First-principles data

HfMoN2 (P-3m1) | SevenNet-l3i5 (machine-learned potential) | bulk modulus B: 350 GPa
Sc2ZnSi (P4/mmm) | PBEsol | D(E) averaged from about 0.2 eV below to about 0.2 eV above E_F: 0.682 states/eV per atom | average electron speed at the Fermi level: 2.933 10⁵ m/s
TiWO5 (Pmc21) | PBEsol | calculated minimum vertical band gap: 2.310 eV
V2Ir2O7 (Fd-3m) | PBE+U | lattice constant a: 9.791 Å
In4YSc3N8 (P3m1), -3% biaxial strain in the (11-20) plane, other dimensions held | PBEsol | electron effective mass: 0.22 m_e
cubic K2ReBr6 (Fm-3m) | PET-OMat-S (machine-learned potential) (remark: not the ground state) | G_VRH: 4.65 GPa | modulus of elasticity (Hill average): 12.27 GPa | C11: 15.92 GPa | C12: 9.06 GPa | C44: 5.70 GPa | Poisson's ratio (Voigt–Reuss–Hill average): 0.320
NiCrP (P-62m) | PBEsol | ΔH_f: -0.39 eV atom⁻¹
Cs2Ba3Sr3 (R3m) | PBE | lattice constant a: 7.235 Å | unit-cell edge length c: 35.48 Å | mass per unit volume: 2.913 g cm⁻³ | average nearest-neighbor distance: 4.412 Å | d_min(Cs–first shell): 4.400 Å | maximum distance from Cs to its first-shell neighbors: 4.474 Å
hexagonal Gd2O3 (P-3m1) | r2SCAN (remark: doubtful: it includes the strain energy of another functional's geometry) | ΔH_f: -3.74 eV atom⁻¹ [experiment: Gd2O3 (Ia-3): formation enthalpy -1826.9 kJ/mol (298.15 K)]
Sr2Pb2O3S (Fmm2), -1.6% biaxial strain in the (001) plane | HSE06@PBE | calculated bandgap energy: 1.55 eV
Ag9InSn2 (P-6m2), +2.4% biaxial strain in the (11-20) plane | PBE | (11-20) out-of-plane strain: -2.837 %
GaAlO3 (R-3), -3% uniaxial strain along [11-20], other dimensions held | PBE+D3 | calculated minimum vertical band gap: 4.215 eV [experiment: GaAlO3 (alloy, R-3c): band gap 6.45 eV (film, XPS energy-loss onset)]